Task: estimate the PBE+D3(BJ) result for a neutral Si vacancy in ZnSiO3 (space group R32) (40-atom cell).
Answer: largest single-site spin moment (m_max) 0.161 μ_B

Task: estimate the PBEsol+D3(BJ)-ATM result for a sheet of WSSe (space group R3m) (3 layers) (remark: doubtful).
Answer: ionization potential 3.82 eV

Task: estimate the rev-vdW-DF2 result for V_N^0 (next to 3 B) in trigonal SbBN2 (space group #164) (32-atom cell).
Answer: mean outward relaxation of the nearest neighbours around the defect 0.213 Å and displacement d_max of the most displaced host atom 0.222 Å

Q: What does PBEsol+U give for wolframite-type manganese molybdate?
A: The largest single-site spin moment (m_max) is 4.362 μ_B.

Q: What does LDA+U give for Pb_Sn in triclinic CuSnF6 (copper tin fluoride) (space group #2) (1 in 4)?
A: The net magnetic moment of the simulation cell (spin only) is 4 μ_B and the largest single-site spin moment (m_max) is 0.816 μ_B.

Task: estimate the r2SCAN+rVV10 result for F_O (site 2 of 4) in monoclinic ordered Ge0.75Si0.25O2 (space group #10) (6.25% F).
Answer: computed maximum gap around the Fermi energy 2.286 eV and computed energy gap between occupied and unoccupied states 0.000 eV

Q: What does PBE+D3(BJ) give for H_i^0 in 2H-tungsten diselenide (space group #194) (24-atom cell, W-rich)?
A: The defect formation energy is 1.07 eV.

Q: What does r2SCAN give for hexagonal intermetallic Ni6Cd2HgPb3 (space group #187) (remark: doubtful: it includes the strain energy of another functional's geometry)?
A: The formation enthalpy is 0.05 eV/atom.

Task: estimate the r2SCAN result for the (110) facet of full-Heusler LiIrGa2 (4.3 Å film).
Answer: γ_surf 1.05 J/m2

Task: estimate the PET-MAD-S 1.6+D3(BJ) (machine-learned potential) result for the (11-20) facet of beta-sodium disulfide (8.9 Å film).
Answer: γ_surf 0.62 J/m2

Task: estimate the PBEsol result for the (11-20) facet of rhombohedral ordered AlP0.5Sb0.5 (space group #160) (6.2 Å film).
Answer: ⟨dNN⟩ 2.425 Å, film thickness (nucleus to nucleus) 4.926 Å and minimum interatomic distance 2.321 Å

Task: estimate the LDA result for In_Sn (site 2 of 2) in trigonal TiSn2NbS8 (titanium tin niobium sulfide) (space group #156) (1 in 6) (remark: doubtful: it includes the strain energy of another functional's geometry).
Answer: substitutional energy 0.41 eV

Q: What does r2SCAN give for N_C in Zr2CSn MAX phase (1 in 8)?
A: The DOS within ~0.4 eV of EF is 0.382 states/eV per atom.

Q: What does HSE06 give for the (100) facet of tetragonal In3P2As (space group #119) (4.3 Å film)?
A: The conduction band minimum below the vacuum level is 3.28 eV.

Q: What does PBEsol give for Ga_As^0 in tetragonal Ga2NAs (space group #115) (32-atom cell)?
A: The mean outward relaxation of the nearest neighbours around the defect is 0.075 Å and the displacement d_max of the most displaced host atom is 0.308 Å.

Q: What does PBE give for AlInO3 (space group R3c)?
A: The ε(0) is 14.2.

Task: estimate the PET-OMat-S (machine-learned potential) result for the (010) facet of orthorhombic intermetallic Ag3CuSn2 (space group #71) (6.3 Å film).
Answer: γ_surf 0.62 J/m2

Task: estimate the revPBE result for hexagonal HfNb2Mo3N6 (hafnium niobium molybdenum nitride) (space group #189).
Answer: DOS within ~0.4 eV of EF 0.354 states/eV per atom

Q: What does r2SCAN give for trigonal intermetallic W2Mo (space group #164)?
A: The DOS within ~0.4 eV of EF is 0.478 states/eV per atom.

Q: What does LDA give for monoclinic Se (selenium) (space group #5)?
A: The atomic volume is 22.8 Å³ per atom.
Experiment gives Se (P21/c) a volume of 29.81 Å³/atom (299 K, diffraction).

Task: estimate the r2SCAN result for the (010) facet of C54 titanium digermanide (13.0 Å film) (remark: doubtful: it includes the strain energy of another functional's geometry).
Answer: γ_surf 1.31 J/m2

Q: What does PBE give for the (001) facet of tetragonal LiCoAs (lithium cobalt arsenide) (space group #129) (12.3 Å film)?
A: The workfunction is 2.89 eV.

Task: estimate the PBEsol result for the (11-20) facet of rhombohedral ordered In0.4Ga0.6P0.2As0.8 (space group #160) (6.1 Å film).
Answer: γ_surf 0.66 J/m2

Q: What does HSE06@PBE give for monoclinic ordered In0.5Al0.5N (space group #6)?
A: The computed band-gap energy is 1.89 eV.
Experimentally, In0.5Al0.5N (alloy, wurtzite, P63mc) has an optical gap of 2.56 eV (film, sputtered on sapphire, degenerate n-type 10^20-10^21 cm-3, Burstein-Moss shifted).